{"formula": "orthorhombic Si₃GeSn₂", "sg": "Imm2, orthorhombic", "case": "(001)-plane biaxial strain: -1%", "xc": "MACE-MPA-0 (machine-learned potential)", "volume [Å³ per atom]": 25}
{"formula": "cubic Yb", "sg": "Im3̄m, cubic", "expt.": "Yb (Fm-3m): volume 41.28 Å³/atom (diffraction)", "xc": "DFT (LDA)", "volume [Å³ per atom]": 33}
{"formula": "LiGaCl4", "sg": "C2/m", "xc": "PBE+D3(BJ)", "volume [Å³ per atom]": 21}
{"formula": "tetragonal Lu₂Si₃N₄O₃", "sg": "P4̄2₁m, tetragonal", "xc": "MACE-MPA-0 (machine-learned potential)", "volume [Å³ per atom]": 12}
{"formula": "tetragonal ordered In₀.₁₂₅Al₀.₈₇₅N", "sg": "P4/mmm, tetragonal", "case": "(001)-plane biaxial strain: +1%", "xc": "DFT-PBEsol", "volume [Å³ per atom]": 9}
{"formula": "monoclinic InGa₃Al₂N₆", "sg": "Cm, monoclinic", "case": "(001)-plane biaxial strain: +0.5%", "xc": "DFT-PBE", "volume [Å³ per atom]": 12}
{"formula": "AgAl", "sg": "R-3m", "xc": "SevenNet-0 (machine-learned potential)", "volume [Å³ per atom]": 17}
{"formula": "hexagonal MoNb₂CN₂", "sg": "P6̄m2, hexagonal", "xc": "DFT (r2SCAN)", "volume [Å³ per atom]": 11}
{"formula": "CoNi4Si10", "sg": "R-3m", "case": "+1% uniaxial strain along [0001]", "xc": "DFT (LDA)", "volume [Å³ per atom]": 13}
{"formula": "trigonal Ga₂AlAsSb₂", "sg": "P3m1, trigonal", "case": "(0001)-plane biaxial strain: +1.5%", "xc": "WC", "volume [Å³ per atom]": 27}
{"formula": "monoclinic PdNi₃Si₄", "sg": "Pm, monoclinic", "case": "(001)-plane biaxial strain: +1.5%", "xc": "DFT-PBEsol", "volume [Å³ per atom]": 13}
{"formula": "thenardite (Na₂SO₄)", "sg": "Fddd, orthorhombic", "case": "(001)-plane biaxial strain: -1.5%", "expt.": "unstrained Na2SO4 (Fddd): volume 12.67 Å³/atom (diffraction)", "xc": "MACE-MPA-0+D3(BJ) (machine-learned potential)", "volume [Å³ per atom]": 12}